DFT results

formula, space group, system, theory, volume per atom [Å3/atom], expt.
Bi₁₉LiMg₁₉Na₁₈RhSr₂, No. 1, -, r2SCAN+rVV10, 28.3, -
B₃Nb, No. 15, -, DFT (r2SCAN), 8.7, -
B₂Mg₃O₂, No. 166, -, DFT (r2SCAN), 9.5, -
Bi₁₇LiMg₁₇Na₁₈Rh, No. 6, -, r2SCAN+rVV10, 27.9, -
HfO₆V₂, No. 12, -, r2SCAN+U+rVV10, 13.2, -
MgNi₂O₃, No. 123, -, r2SCAN+U, 9.2, -
wadeite-type K₂O₉Si₄, -, -, r2SCAN+rVV10, 11.9, volume 12.00 Å³/atom (diffraction)
CdCu₂S₈Sn₃, No. 166, without spin polarization, DFT (r2SCAN), 21.9, -
Ge₂Rh₃Sc, No. 74, -, DFT (r2SCAN), 16.3, -
Ge₂N₃Ta₄, No. 187, -, DFT (r2SCAN), 12.8, -
Cs₂H₆LaNa, No. 225, -, hybrid DFT (HSE06), 21.9, -
B₄HfO₈, No. 15, -, DFT (r2SCAN), 8.1, -
Cd₂Li₃NbS₈Zn₂, No. 81, -, DFT (r2SCAN), 22.1, -
Mn₅Si₂, No. 72, -, DFT (r2SCAN), 12.9, Mn5Si2 (P41212): volume 12.35 Å³/atom (diffraction)
Y3ScS6, P21/m, -, r2SCAN+rVV10, 20.5, -
BaO₅Sr₄, No. 166, -, r2SCAN+rVV10, 17.6, -
CsNaRb₂S₈W₂, No. 164, -, HSE06+D3, 29.1, -
LiSe₂Si, No. 2, -, DFT (r2SCAN), 23.3, -
CuKPt, No. 74, -, r2SCAN+rVV10, 18.3, -
C₂CoLa, No. 38, -, DFT (r2SCAN), 13.6, -
InIrSn, No. 216, -, r2SCAN+rVV10, 21.1, -
AlF₄Rb, No. 127, -, r2SCAN+rVV10, 13.4, volume 13.75 Å³/atom (diffraction)
Al₇AuSr₂, No. 115, -, DFT (r2SCAN), 21.7, -
O₄VZn₂, No. 74, -, hybrid DFT (HSE06), 10.6, -
BaLi₂S₂, No. 139, -, DFT (r2SCAN), 20.3, -
Ba₄GeTe₂, No. 122, -, r2SCAN+rVV10, 39.3, -
Cu₁₆Ge₇PbS₃₂Zn₈, No. 81, -, r2SCANh, 18.8, -
Na2HgIn, F-43m, -, r2SCAN+rVV10, 23.2, -
Sc6As5Te, C2/m, -, DFT (r2SCAN), 21.3, -
MoSbAsTe2, P3m1, -, HSE06+D3, 24.1, -
Ga₁₅GeIr₁₆Os₁₆Ti₁₆, No. 8, -, DFT (r2SCAN), 14.2, -
NaSr4GaAs2Te3, P21/c, -, r2SCAN+rVV10, 31.4, -